Computed values

Compound, Symmetry, System, expt., Method, Result
SnGaAlCd3O8, "Cm, no. 8", "biaxial ε_∥ = +2%, (010) plane", -, GGA-PBE, lattice constant a 18.71 Å; lattice constant b 3.304 Å; lattice constant c 6.083 Å; density 6.060 g/cm³; mean distance to the nearest neighbour 2.043 Å; shortest distance from Al to its first shell of neighbours 1.920 Å
V2MoReS8 (vanadium molybdenum rhenium sulfide), -, "2D slab, uniaxially strained in-plane by +4.5%, normal to a shortest lattice vector", -, GGA-PBE, lattice constant a 6.266 Å; lattice constant b 11.49 Å; mean distance to the nearest neighbour 2.370 Å; height between the outermost atoms 3.011 Å; shortest distance from S to its first shell of neighbours 2.347 Å; longest distance from S to its first shell of neighbours 2.434 Å
TaPtSe4, P2/m, at 6 GPa, -, PBE+D3(BJ), lattice constant a 5.425 Å; lattice constant b 3.557 Å; lattice constant c 6.088 Å; density 9.781 g/cm³; mean distance to the nearest neighbour 2.538 Å; mean distance from the Ta site to its 6 nearest neighbours 2.566 Å
HfPt2SSe5, -, "sheet, +2% uniaxial strain along a shortest lattice vector", -, GGA-PBE, lattice constant a 3.803 Å; lattice constant b 18.59 Å; mean distance to the nearest neighbour 2.525 Å; height between the outermost atoms 3.165 Å; shortest distance from Hf to its first shell of neighbours 2.534 Å; longest distance from Hf to its first shell of neighbours 2.753 Å
alpha-AgF2, Pbca, -, "a = 5.101, b = 5.568, c = 5.831 Å (diffraction, on the paper's own axes), density 5.942 g/cm³ (293 K)", PBE+D3(BJ), lattice constant a 5.257 Å; lattice constant b 5.679 Å; lattice constant c 5.806 Å; density 5.589 g/cm³; mean distance to the nearest neighbour 2.102 Å; shortest distance from Ag to another atom 2.102 Å
EuGa2As2, P2/m, -, "a = 9.495, b = 4.029, c = 12.424 Å (single crystal, 100 K, single-crystal X-ray diffraction, on the paper's own axes)", PBE+U, lattice constant a 9.637 Å; lattice constant b 4.098 Å; lattice constant c 12.62 Å; β of the conventional cell 95.50 °
HfSnSSe3, -, sheet, -, GGA-PBEsol, lattice constant a 3.670 Å; lattice constant b 6.598 Å; mean distance to the nearest neighbour 2.606 Å; height between the outermost atoms 3.171 Å; shortest distance from Sn to its first shell of neighbours 2.672 Å; longest distance from Sn to its first shell of neighbours 2.787 Å
LiCO2, "P2_1/c, no. 14", -, "a = 3.4 Å (diffraction, on the paper's own axes)", GGA-PBEsol, lattice constant a 3.203 Å; lattice constant b 4.798 Å; lattice constant c 9.749 Å; density 2.269 g/cm³; mean distance to the nearest neighbour 1.448 Å; β of the conventional cell 95.29 °
CaSn2ZnO4, P4mm, at 2 GPa, -, r2SCAN+rVV10, lattice constant a 3.904 Å; lattice constant c 7.508 Å; density 5.904 g/cm³; mean distance to the nearest neighbour 2.121 Å
KNaMn4O9 (potassium sodium manganese oxide), "C2/m, no. 12", -, -, PBE+U, lattice constant a 17.79 Å; lattice constant b 3.835 Å; lattice constant c 11.64 Å; β of the conventional cell 109.1 °
Li2Co12As7 (lithium cobalt arsenide), "P-6, no. 174", -, -, GGA-PBE, lattice constant a 9.290 Å; lattice constant c 3.590 Å
MgZnTe2 (magnesium zinc telluride), "P3m1, no. 156", -, -, GGA-PBE, lattice constant a 4.473 Å; lattice constant c 7.385 Å; density 4.475 g/cm³; mean distance to the nearest neighbour 2.716 Å; shortest distance from Zn to its first shell of neighbours 2.683 Å; longest distance from Zn to its first shell of neighbours 2.722 Å